First-principles data

compound  symmetry  system  experimental value  theory  remark  result
Rh7ScCa2P3  I-4m2, no. 119  La_Ca defect, substituted fraction x = 1/4  -  PBEsol  -  density of states within about 0.4 eV of the Fermi level 0.621 states/eV per atom
K4CuAgSbBi  Cm, no. 8  -  -  N12  -  mean electron mass 0.19 m_e
Al2GaIn3N6  R3, no. 146  B_Ga defect, substituted fraction x = 1/4  -  HSE06  -  computed widest gap near the Fermi level 1.972 eV; computed gap between filled and empty levels 1.972 eV
Au3Zr2Mg  -  (101)-cut slab, film thickness ca. 12 Å, Miller indices {301} in the underlying tetragonal lattice, Cu substitution at the outermost Au positions  -  HSE06  -  density of states within about 0.2 eV of the Fermi level 0.607 states/eV per atom
HfZnN2  R-3m, no. 166  (10-10) slab, 9.5 Å thick film  -  HSE06  doubtful  work function 4.63 eV
MoWAs2Br2  P3m1, no. 156  S_Br defect (next to 3 Mo), substituted fraction x = 1/8  -  r2SCAN+D3(BJ)  -  lattice constant a 3.285 Å; lattice constant c 12.99 Å; mean distance from the doped site to its 3 nearest neighbours 2.374 Å; change in volume per atom -1.045 %
2H-MoSe2  -  Y_Mo defect, substituted fraction x = 1/8  -  PBEsol+SOC  doubtful: the moment doesn't fit the electron count, so bands are partly filled on this k-mesh  net spin moment of the cell 2.057 μB; largest spin moment on one atom 0.410 μB; largest orbital moment on one atom, in size 0.027 μB
PbBrI  Pnma, no. 62  (001) slab, 10.6 Å thick film  -  r2SCAN+rVV10  -  electron affinity 4.11 eV
ZrNbW2N4  P-6m2  -  -  HSE06  -  computed band gap 0.00 eV
LaRuNAs  P4/nmm  -  -  PET-OMat-S (machine-learned potential)  -  volume 17.5 Å³/atom
Ni4GeSi3  Cmc2_1, no. 36  Al_Si defect (next to 6 Ni and 2 Si), with 8.33% aluminum  -  r²SCAN  -  lattice constant a 6.681 Å; lattice constant b 11.33 Å; lattice constant c 5.202 Å; mean distance from the doped site to its 8 nearest neighbours 2.507 Å; change in volume per atom 0.468 %
AlGaP2  Pmm2, no. 25  neutral V_Ga defect (site 2 of 2), cell size N_atoms = 48  -  LDA  doubtful: the moment doesn't fit the electron count, so bands are partly filled on this k-mesh  net spin moment of the cell 0.770 μB; largest spin moment on one atom 0.247 μB
NbK2Cl6  P-3m1, no. 164  -  -  r²SCAN  -  density of states within about 0.4 eV of the Fermi level 0.744 states/eV per atom
Al  Immm, no. 71  Nb_Al defect, substituted fraction x = 1/48  -  PBEsol  -  density of states within about 0.4 eV of the Fermi level 0.430 states/eV per atom
HgCd5S4Se2  P3m1, no. 156  neutral Se_i defect, cell size N_atoms = 36  -  DSH  -  computed widest gap near the Fermi level 1.428 eV; computed gap between filled and empty levels 1.428 eV
Hf3Zr4TiN8  Cm  neutral N vacancy (site 8 of 8), 48-atom cell, from the pure elements  -  r²SCAN  doubtful  defect formation energy 3.54 eV
AlGa7P3As5  Cm, no. 8  Te_As defect (site 4 of 5), substituted fraction x = 1/10  -  TM  doubtful: it includes the strain energy of another functional's geometry  substitution energy 1.22 eV
Al6PtRh5  Cmmm, no. 65  neutral V_Al defect (next to 6 Al, 1 Pt and 7 Rh), 36-atom supercell, elemental reference states  -  HSE06  doubtful: it includes the strain energy of another functional's geometry  defect formation energy 2.47 eV
CoPS  P2_1/c, no. 14  (001) slab, 13.3 Å thick film  -  HSE06  -  electron affinity 4.70 eV
CrCoP2  Pmc2_1, no. 26  -  -  MACE-MPA-0 (machine-learned potential)  -  energy of formation -0.55 eV/atom
GaAl2WHf2  C2/m, no. 12  -  -  MACE-MPA-0 (machine-learned potential)  -  bulk modulus 156 GPa
VAlO4  Cmcm, no. 63  -  -  PBEsol  doubtful  mean electron mass 2.27 m_e
CdMgS2  P-4m2, no. 115  neutral V_Cd defect, 32-atom supercell, elemental reference states  -  PBEsol  -  defect formation energy 4.56 eV
Sr3Fe2O4Cl2  I4/mmm  -  ordered moment = 2.82 μB (for Fe)  r²SCAN  -  density of states within about 0.4 eV of the Fermi level 0.239 states/eV per atom; spin polarisation near the Fermi level -70.44 %; largest spin moment on one atom 3.488 μB
Bi3SbS6  -  (110)-cut slab, ≈8-Å-thick layer with the outermost S substituted by Te, indices in the ordered crystal's lattice basis  -  PBEsol  -  computed smallest direct gap 0.556 eV
CoZnSn  Ama2  -  -  r²SCAN  -  lattice constant a 4.175 Å; lattice constant b 8.149 Å; lattice constant c 5.914 Å; density 8.023 g/cm³; mean distance to the nearest neighbour 2.444 Å; shortest distance between two atoms 2.431 Å
MgZr2Ti  P4/mmm  neutral Ti interstitial, 36-atom cell, from the pure elements  -  r²SCAN  -  defect formation energy 2.07 eV
TaLi8O6  R-3, no. 148  S_O defect, with 16.7% sulfur  -  vdW-DF3-opt2  -  density of states within about 0.4 eV of the Fermi level 0.293 states/eV per atom
BiSrF5  C2/c, no. 15  -  -  r²SCAN  -  energy of formation -3.32 eV/atom
Cu2YCa2  P4/mbm, no. 127  neutral O_i defect, 30-atom supercell, elemental reference states  -  r²SCAN  -  defect formation energy -6.19 eV
Sc6RuBi2  P-62m  neutral H interstitial, 27-atom cell, from the pure elements  -  PBEsol  -  defect formation energy -0.85 eV
InGa4NAs4  Cm  neutral Ga vacancy (site 3 of 4), 30-atom cell  -  GAM  doubtful: the moment doesn't fit the electron count, so bands are partly filled on this k-mesh  net spin moment of the cell 0.503 μB; largest spin moment on one atom 0.052 μB